How well do first-principles methods describe TiCo (Pm-3m)?

### Formation energy
| source | value | notes |
|---|---|---|
| PET-OMat-S (machine-learned potential) | -0.396 eV/atom | calculated |
| DFT (PBE) | -0.388 eV/atom | calculated |
| WC | -0.423 eV/atom | calculated |
| optB86b-vdW | -0.419 eV/atom | calculated |
| MACE-MPA-0 (machine-learned potential) | -0.385 eV/atom | calculated |
| DFT (PBEsol) | -0.412 eV/atom | calculated |
| MS-PBEl | -0.526 eV/atom | calculated |
| DFT (r2SCAN) | -0.434 eV/atom | calculated |
| lab | -82.6 kJ/mol, or -0.428 eV/atom | formation enthalpy, 298 K, direct synthesis calorimetry |

### C44
| source | value | notes |
|---|---|---|
| DFT (r2SCAN) | 88.86 GPa | calculated |
| EAM (force field) | 87.65 GPa | calculated |
| PET-OMat-S (machine-learned potential) | 66.1 GPa | calculated |
| DFT (PBEsol) | 65.63 GPa | calculated |
| DFT (PBE) | 68.07 GPa | calculated |
| lab | 68 GPa | rectangular parallelepiped resonance |

### Shear modulus
| source | value | notes |
|---|---|---|
| EAM (force field) | 29.99 GPa | calculated |
| DFT (r2SCAN) | 87.79 GPa | calculated |
| PET-OMat-S (machine-learned potential) | 62.05 GPa | calculated |
| DFT (PBEsol) | 52.55 GPa | calculated |
| DFT (PBE) | 66.72 GPa | calculated |
| lab | 54 GPa | - |

### Bulk modulus
| source | value | notes |
|---|---|---|
| EAM (force field) | 129 GPa | calculated |
| PET-OMat-S (machine-learned potential) | 146 GPa | calculated |
| DFT (PBEsol) | 179 GPa | calculated |
| DFT (PBE) | 165.2 GPa | calculated |
| vdW-DF-cx | 184.7 GPa | calculated |
| DFT (r2SCAN) | 160.6 GPa | calculated |
| optB86b-vdW | 171.2 GPa | calculated |
| lab | 154 GPa | - |

### C11
| source | value | notes |
|---|---|---|
| DFT (r2SCAN) | 274 GPa | calculated |
| PET-OMat-S (machine-learned potential) | 221.3 GPa | calculated |
| DFT (PBE) | 257.4 GPa | calculated |
| EAM (force field) | 132.6 GPa | calculated |
| DFT (PBEsol) | 229.3 GPa | calculated |
| lab | 203 GPa | rectangular parallelepiped resonance |

### Band gap
| source | value | notes |
|---|---|---|
| DFT (PBEsol) | 0.00 eV | calculated |
| AM05 | 0.00 eV | calculated |
| vdW-DF-cx | 0.00 eV | calculated |
| rSCAN | 0.00 eV | calculated |
| DFT (PBE) | 0.00 eV | calculated |
| PBEsol+SOC | 0.00 eV | calculated |
| DFT (r2SCAN) | 0.00 eV | calculated |
| LAK | 0.00 eV | calculated |
| MS-PBEl | 0.00 eV | calculated |
| BEEF-vdW | 0.00 eV | calculated |
| GW (G0W0 from PBEsol) | 0.00 eV | calculated |
| DFT-LDA | 0.00 eV | calculated |
| optB86b-vdW | 0.00 eV | calculated |
| mTASK | 0.00 eV | calculated |
| lab | 0 eV | a metal, no gap |